Task: estimate the r²SCAN result for Pt7I8Br6 (space group P1).
Answer: formation energy -0.2 eV/atom

Q: What does r²SCAN+U give for TaMo2O6 (space group P42nm)?
A: The density is 7.30 g/cm³ and the energy above competing phases is 16 meV/atom.

Q: What does HSE06, on the structure from r²SCAN+D4, of the electrons alone, at long wavelengths give for PtSe₂ (space group R3̄m)?
A: The birefringence in HSE06 is 1.559 and the refractive index in HSE06 is 3.319.

Q: What does r²SCAN+rVV10 give for Li₂HgSiSe₄ (space group I4̄)?
A: The computed band gap is 2.4 eV.

Task: estimate the r²SCAN+U with the gap of HSE06, with independent particles result for CaNi₂O₃(O₂) (space group Pmmn).
Answer: film's extinction coefficient k at 365 nm 0.76 and film's refractive index n at 365 nm 2.14

Q: What does r²SCAN give for LiTiO2 (space group I41/amd)?
A: The lowest plasma frequency of any direction is 1.75 eV, the highest plasma frequency of any direction is 3.09 eV, the plasma frequency along a is 3.09 eV, the plasma frequency along b is 3.09 eV, the plasma frequency along c is 1.75 eV and the root-mean-square Fermi velocity is 3.08 10⁵ m/s.

Task: estimate the AMSET without the carriers' screening of phonons (r²SCAN's bands fitted to HSE06's, with spin-orbit coupling) result for ZnInON (space group Pca2₁).
Answer: mobility of holes at 600 K by AMSET 3 cm²/(V s), peak power factor with holes at 600 K by AMSET 8.0 μW/(cm K²), Seebeck coefficient with 10¹⁹ holes per cm³ at 600 K by AMSET 525 μV/K, peak figure of merit with holes at 600 K for an assumed lattice 0.38, mobility of holes at 600 K by AMSET along the second-best axis 4 cm²/(V s) and rate at which polar phonons scatter holes in the pure crystal at 600 K 206.2 per ps

When Sb2OS2 (P-1) is measured, the volume is 22.01 Å³/atom (diffraction).
Q: What does r²SCAN+rVV10 give for Sb₂OS₂ (space group Pnma)?
A: The volume is 22 Å³/atom.

Q: What does r²SCAN+rVV10 give for the (10-13) surface of Ga2S (space group P63/mmc)?
A: The surface energy is 0.2 J/m2.

Task: estimate the HSE06 result for MgBe₂O₃ (space group R3m).
Answer: computed least direct gap 6.47 eV, density 3.13 g/cm³ and energy above competing phases 197 meV/atom

Q: What does r²SCAN give for TlPb₂LaSnSe₄S (space group P6₃mc)?
A: The formation energy is -1.0 eV/atom.

Q: What does PBEsol give for ordered TbNi₃Ga₀.₅Al₄.₅ (space group P6/mmm)?
A: The density is 6.05 g/cm³ and the states at Fermi level is 0.34 per eV per atom.

Q: What does DD-r²SCANH with spin-orbit coupling give for LiYMgWN₄ (space group Pc)?
A: The excess of the least direct gap over the band gap by DD-r2SCANH is 0.24 eV.

Task: estimate the r²SCAN result for Ti3TaFe2NiIrAs4 (space group Cm).
Answer: magnetic moment 0.0 μB/atom

Q: What does r²SCAN give for the Na₂CaCrRe₂B₆P₁₂(0 1 0) surface (space group Cm) (treated as non-magnetic)?
A: The surface energy is 1.9 J/m2.

Q: What does r²SCAN give for K2GeH2 (space group P-1)?
A: The least plasma energy over polarisations is 0.38 eV, the ratio of the second-greatest to the greatest of the three principal plasma energies is 0.95, the share of sunlight that a flat surface absorbs is 62 %, the transmittance of daylight through a film 200 nm thick is 15 %, the plasmonic quality −ε1/ε2 at 555 nm is 0.00 and the reflectance at 555 nm is 6 %.